When the lithium nickel aluminum oxide Li2NiAlO4 (space group C2/m) (+3% biaxial strain in the (001) plane, other dimensions held) is calculated with GGA-PBEsol, the density of electronic states g(E) within roughly 0.2 eV on either side of the Fermi level is 0.198 states/eV per atom, the spin polarization near EF is 99.84 %, the maximum atom-resolved spin moment is 0.735 Bohr magnetons, the energy difference ΔE with respect to the unstrained lattice is 12.84 meV per atom and the ⟨σ∥⟩ (tension positive) is 8.454 GPa.
When the indium gallium aluminum arsenide In2GaAlAs4 (space group Pmm2) is calculated with SCAN, the computed band gap is 0.32 eV.
When Al8BC5 (space group R-3m) (-0.8% uniaxial strain along [0001]) is calculated with vdW-DF-C09, the computed band gap is 0.00 eV.
When the tungsten niobium oxide WNbO4 (space group P-6m2) is calculated with vdW-DF2, the density of electronic states g(E) within roughly 0.2 eV on either side of the Fermi level is 0.429 states/eV per atom.
When Ge5Si (space group P3m1) is calculated with GGA-PBE (remark: without LO-TO splitting), the highest Γ-point phonon frequency is 372 cm⁻¹.
We ran GGA-PBE on Rh2O3(III)-type indium(III) oxide (+3% biaxial strain in the (001) plane) and found that its V/N is 13.5 Å³ per atom. As measured, unstrained In2O3 (R-3c) has a volume of 12.61 Å³/atom (diffraction).
When PbFCl-type zirconium oxysulfide is calculated with r²SCAN, the frequency of the lowest Γ-point optical mode (negative values denote imaginary frequencies) is 166.3 cm⁻¹.
We ran GGA-PBEsol on NiPt6Ge (space group P4/mmm) and found that its ΔEf is -0.13 eV per atom.
When the Ag-Cu-Sn compound AgCu2Sn (space group F-43m) is calculated with PW91, the density of electronic states g(E) within roughly 0.2 eV on either side of the Fermi level is 0.228 states/eV per atom and the Fermi velocity averaged over the Fermi surface is 11.56 10⁵ m/s.
We ran GGA-PBE on Mo2Ti4CN (space group P-3m1) (at 8 GPa) and found that its V/N is 12.8 Å³ per atom.
When cubic STO (space group Pm-3m) (+1% biaxial strain in the (001) plane) is calculated with GGA-PBEsol, the V/N is 12.0 Å³ per atom. As measured, unstrained SrTiO3 (Pm-3m) has a volume of 11.85 Å³/atom (diffraction).
When romarchite (stannous oxide) (-1.2% biaxial strain in the (001) plane) is calculated with r2SCAN+D3(BJ), the strain component in the direction normal to (001) is 0.757 %.
We ran GGA-PBEsol on infinite-layer CuCaO2 and found that its density of electronic states g(E) within roughly 0.2 eV on either side of the Fermi level is 0.176 states/eV per atom, its Fermi velocity averaged over the Fermi surface is 6.684 10⁵ m/s, its GH is 71.76 GPa, its Hill-averaged Young's modulus is 183.1 GPa, its elastic tensor component C11 is 334.3 GPa and its elastic tensor component C12 is 162.7 GPa.
When Cd2AsCl (space group P3m1) is calculated with DFT-LDA, the frequency of the lowest Γ-point optical mode (negative values denote imaginary frequencies) is 27.61 cm⁻¹.
When a sheet of SnPtS2Se2 is calculated with rSCAN, the harmonic average of the effective mass of holes over crystal directions is 0.406 m0.
When Zn4SSeTe2 (space group P-42m) is calculated with PET-OMat-S+D3(BJ) (machine-learned potential), the V/N is 24.5 Å³ per atom.
When B1 sodium fluoride is calculated with PET-MAD-S 1.6 (machine-learned potential), the bulk modulus B0 is 54 GPa. Experimentally, it has a bulk modulus of 46.5 GPa (ultrasonic).
When wurtzite magnesium telluride (-1.5% biaxial strain in the (0001) plane) is calculated with MACE-MPA-0+D3(BJ) (machine-learned potential) (remark: without LO-TO splitting), the highest Γ-point phonon frequency is 266 cm⁻¹.
We ran DFT-LDA on MoReS2Se2 (space group P-6m2) and found that its magnetization M is 0.00 μB per atom.
When the lead copper hydride Pb2CuH6 (space group I4/mmm) is calculated with DFT-LDA, the computed band gap is 0.00 eV.
We ran PBE+D3(BJ) on MoTaSe2Te2 (space group P-6m2) and found that its frequency of the lowest Γ-point optical mode (negative values denote imaginary frequencies) is 28.10 cm⁻¹.
We ran r²SCAN on TaMo7 (space group C2/m) (at 8 GPa) and found that its a-axis lattice constant is 5.450 angstrom, its b-axis lattice constant is 8.882 angstrom, its c lattice constant is 5.435 angstrom, its calculated density is 11.42 g/cm3, its average nearest-neighbor distance ⟨dNN⟩ is 2.707 angstrom and its shortest Ta–X distance (X in the first shell) is 2.718 angstrom.
We ran GGA-PBE on zinc-blende GaSb (space group F-43m) (-4.5% biaxial strain in the (111) plane) and found that its a-axis lattice constant is 6.076 angstrom, its calculated density is 5.688 g/cm3, its average nearest-neighbor distance ⟨dNN⟩ is 2.617 angstrom, its shortest Ga–X distance (X in the first shell) is 2.617 angstrom, its maximum first-shell Ga–neighbour separation r_max is 2.677 angstrom and its strain component in the direction normal to (111) is 2.165 %. Measurements on unstrained GaSb (F-43m) find a = 6.096 Å (300 K). Measurements on unstrained GaSb (cubic, F-43m) find a density of 5.61 g/cm³.
We ran GGA-PBEsol on bismuth oxide bromide (space group Pnma) and found that its εs is 24.7.
When the tungsten molybdenum telluride WMoTe4 (space group P-6m2) (at 4.5 GPa) is calculated with r2SCAN+rVV10, the V/N is 23.6 Å³ per atom.
When Hf5C2N3 (space group R-3m) (-2.4% biaxial strain in the (0001) plane) is calculated with GGA-PBE, the computed band gap is 0.00 eV.
When the cadmium gallium tin oxide Cd3Ga2SnO8 (space group Cm) (-2% biaxial strain in the (100) plane) is calculated with GGA-PBE, the maximum first-shell Cd–neighbour separation r_max is 2.863 angstrom and the strain component in the direction normal to (100) is 1.850 %.
We ran GGA-PBE on GeW2 (space group I4/mmm) and found that its density of electronic states g(E) within roughly 0.2 eV on either side of the Fermi level is 0.839 states/eV per atom and its Fermi velocity averaged over the Fermi surface is 3.989 10⁵ m/s.
When the cesium potassium chloride CsKCl2 (space group Cmcm) is calculated with GGA-PBEsol, the ΔEf is -1.95 eV per atom.
We ran GGA-PBE on NbWS4 (space group P-6m2) (+1.12% shear strain between [1-100] and [11-20]) and found that its density of electronic states g(E) within roughly 0.2 eV on either side of the Fermi level is 0.420 states/eV per atom.
When Zn2SeTe (space group R-3m) is calculated with MACE-MPA-0 (machine-learned potential), the elastic tensor component C44 is 29.10 GPa, the Poisson's ratio (Hill) is 0.294, the polycrystalline longitudinal elastic wave velocity vl is 3.833 km/s, the shear sound speed (polycrystalline) is 2.069 km/s and the θD from elastic constants is 247.3 K.
We ran GGA-PBEsol on Sn2HfSiO8 (space group Cmmm) (+1.5% biaxial strain in the (001) plane) and found that its effective mass of electrons is 0.29 m0.